Simulation summary

Compound  Symmetry  Case  Method  Remark  Result  lab value
NbV5C3  C2/m, No. 12  -  DFT (r2SCAN)  -  net magnetization 0.0 Bohr magnetons per atom  -
HgZn2S3  Cc, No. 9  -  DFT (r2SCAN)  -  r2SCAN high-frequency relative permittivity 6.37  -
Ag2SiS3  P2_1/c, No. 14  -  r2SCAN+rVV10  -  calculated density 4.50 g/cm^3; signed distance to the hull of all other phases (positive above) 7 meV per atom; cohesive energy 3.85 eV atom⁻¹  density = 4.3988 g/cm³ (monoclinic, calculated from X-ray cell)
Mn2VGe  Fm-3m, No. 225  (1 1 0)-oriented surface  RPBE  relaxed again to a volume 12% smaller than its try's  RPBE-calculated hydrogen adsorption energy ΔE_H* -0.78 eV  -
Mg3NF3  Pm-3m, No. 221  -  hybrid DFT (HSE06)  -  calculated minimum vertical gap between the valence and conduction bands 5.33 eV; calculated density 3.20 g/cm^3; signed distance to the hull of all other phases (positive above) -11 meV per atom  density = 3.18 g/cm³ (cubic, X-ray density, powder X-ray diffraction)
BaZnP2O7 (barium zinc diphosphate)  P-1, No. 2  -  G0W0@r2SCAN  -  calculated smallest vertical QP gap minus fundamental QP gap (G₀W₀ without e–h interaction) 0.00 eV  -
ScGaO3  C2/m, No. 12  -  DFT-PBEsol  -  volume 12 A^3/atom  -
BaLaCo4As4  P4/mmm, No. 123  -  DFT (r2SCAN)  -  modulus of elasticity in shear 41 GPa; Young's modulus of elasticity 106 GPa  -
NiWO4  P2/c  start: r²SCAN  spin-polarised G0W0@r2SCAN  -  lowest empty d level relative to the conduction band minimum (G0W0 on top of r²SCAN) 0.00 eV  -
wurtzite indium monophosphide  -  -  DFT (r2SCAN)  -  K_0 68 GPa  InP (F-43m): bulk modulus = 71 GPa (from measured elastic constants)
BaMg2P2  P-3m1, No. 164  (11-20)-oriented surface, atoms: as cut  r2SCAN+rVV10  -  semilocal IP 4.29 eV; electron affinity at the semilocal level 2.85 eV  -
Bi3InO6  R-3, No. 148  interstitial lithium atom (Li_{i})  the study of a defect (r2SCAN, against HSE06's band edges, with one trapped carrier's self-interaction removed)  -  defect formation enthalpy at mid-gap E_F under the growth conditions most favourable to the defect 0.62 eV; ΔE_f of the interstitial (E_F at mid-gap, μ of the pure element) -1.49 eV  -